Au3Mg4 (space group I4/mmm); PET-OMat-S (machine-learned potential); V/N 18.9 Å^3/atom
CuNb2Sb3 (space group P-4m2); rev-vdW-DF2; V/N 20.5 Å^3/atom
Ni3Ga (space group I4/mmm), -0.75% uniaxial strain along [110]; PET-MAD-S 1.6 (machine-learned potential); V/N 11.0 Å^3/atom
IrN2 (space group Pnnm); PBEsol; V/N 9.1 Å^3/atom
TiAl7 (space group Fm-3m); r2SCAN; V/N 15.9 Å^3/atom
Zr3Nb5Si8 (space group Pm); PET-MAD-S 1.6 (machine-learned potential); V/N 16.1 Å^3/atom
α-MoB, +1% uniaxial strain along [001]; PET-OMat-S (machine-learned potential); V/N 10.4 Å^3/atom [experiment: unstrained MoB (I41/amd): volume 10.23 Å³/atom (diffraction)]
BaVO3 (space group P21/m); BEEF-vdW; V/N 17.7 Å^3/atom
Mg5TeSe4 (space group Immm), +2% biaxial strain in the (100) plane; HSE06; V/N 22.1 Å^3/atom
Ag2InGaGeO6 (space group C2); MACE-MPA-0 (machine-learned potential); V/N 14.4 Å^3/atom
PbSnO3 (space group R-3), at 6 GPa; r2SCAN; V/N 15.0 Å^3/atom [experiment: PbSnO3 (Fd-3m) at ambient pressure: volume 15.39 Å³/atom (diffraction)]
HfTiNi2Si2 (space group R3m), -1.5% biaxial strain in the (0001) plane; TM; V/N 14.6 Å^3/atom
Mg2Ta3O8 (space group C2/m); MACE-MPA-0 (machine-learned potential); V/N 11.8 Å^3/atom
CdZnTe2 (space group Pna21), -2.4% uniaxial strain along [001]; bond-order (force field); V/N 30.2 Å^3/atom
TaRhCoCd (space group I-4m2); BEEF-vdW; V/N 15.5 Å^3/atom
InAl3SbAs3 (space group Pmm2); PBEsol; V/N 25.7 Å^3/atom